Computed values

(110) Mg2Y3 surface (P4/mmm, tetragonal), 10.4 Å thick film / HSE06 (remark: doubtful: it includes the strain energy of another functional's geometry) / surface energy 1.0 J/m²
rock salt cadmium oxide, neutral O(i) defect, cell size N_atoms = 32 / LDA (remark: doubtful: the average over energy may be far from the value at the Fermi level itself, and can even change the other way) / density of states within about 0.4 eV of the Fermi level 0.269 states/eV per atom
(110) MoCo2Al surface (P4/mmm, tetragonal), 3.8 Å thick film / HISS / calculated band gap 0.0 eV
TiMo3Te8 (Pmm2, orthorhombic), neutral V(Mo) defect (site 2 of 3), 24 atoms per supercell, pure elements as reference / rVV10 / formation energy 2.6 eV
Nb2Cu4AlGa (P4/mmm, tetragonal) / BEEF-vdW / volume 14 Å³ per atom
InTaO4 (indium tantalate) (C2/m, monoclinic) / PBEsol / formation energy -2.4 eV per atom
VCo3Ga2 (P4/mmm), (110) surface, 7.6 Å film / HSE06 / density of states within about 0.2 eV of the Fermi level 0.407 states/eV per atom
chalcopyrite silver aluminum sulfide, Mo(Al) defect, site fraction 1/10 / revPBE0 / calculated widest gap near the Fermi level 2.415 eV / calculated gap between filled and empty levels 2.415 eV / net spin moment of the cell 1 μB / largest spin moment on one atom 0.680 μB [measured: undoped AgAlS2 (I-42d): band gap = 3.13 eV (single crystal, room-temperature gap)]
LuH2O2Cl (Pnma), N substituting for O (site 2 of 2), 12.5% N / B1WC / calculated widest gap near the Fermi level 2.924 eV / calculated gap between filled and empty levels 2.122 eV / net spin moment of the cell 1 μB / largest spin moment on one atom 0.515 μB
Hf2S3Se, neutral S vacancy (site 3 of 6) in a sheet, 36-atom cell, from the pure elements / HSE06 (remark: doubtful: it includes the strain energy of another functional's geometry) / formation energy 4.2 eV
FeF3 (I41/amd), Ru substituting for Fe, 1 in 8 / r2SCAN / net spin moment of the cell 4 μB / largest spin moment on one atom 4.154 μB
Ti4C3Ge (P63/mmc) / MS1 (remark: doubtful: it includes the strain energy of another functional's geometry) / formation energy -0.9 eV per atom
Sc3PdAl3Si2 (P31m, trigonal), Sn(Si) defect, site fraction 1/6 / AM05 (remark: doubtful: the average over energy may be far from the value at the Fermi level itself, and can even change the other way) / density of states within about 0.4 eV of the Fermi level 0.440 states/eV per atom
Na2TlAs (P21/m, monoclinic), Li(Na) defect (next to 4 As, 5 Na and 3 Tl), site fraction 1/24 / HSE06 / calculated widest gap near the Fermi level 0.667 eV / calculated gap between filled and empty levels 0.667 eV
(110) Ti2MoNi surface (P4/mmm, tetragonal), 8.7 Å thick film / LDA (remark: doubtful: it includes the strain energy of another functional's geometry) / surface energy 2.4 J/m²
Ba3Sr4O7 (Immm, orthorhombic), P(O) defect (site 4 of 4), site fraction 1/14 / AM05 / net spin moment of the cell 0.999 μB / largest spin moment on one atom 0.677 μB